DFT results

Compound; Space group; Case; measured; Theory; Remark; Result
WN; P6₃mc, no. 186; -2.4% biaxial strain in the (10-10) plane; unstrained WN (P-6m2): volume = 10.23 Å³/atom (diffraction); PET-OMat-S (machine-learned potential); -; volume 11.8 Å3/atom
Bi₂Te₃; R-3m, no. 166; -1.6% biaxial strain in the (0001) plane; unstrained Bi2Te3 (R-3m): highest zone-centre phonon = 134 cm⁻¹ (single crystal, 298 K, A1g Raman mode, bulk, Raman spectroscopy); PET-OMAD-S+D3(BJ) (machine-learned potential); without LO-TO splitting; highest-frequency Γ mode without LO–TO splitting 143 1/cm